Calculated properties

Compound & Space group & measured & Method & Cell volume per atom [Å³ per atom] \\
\hline
AgCuS & P4/nmm & AgCuS (Pmc21): volume 17.63 Å³/atom (120 K, diffraction) & DFT-PBEsol & 15.4 \\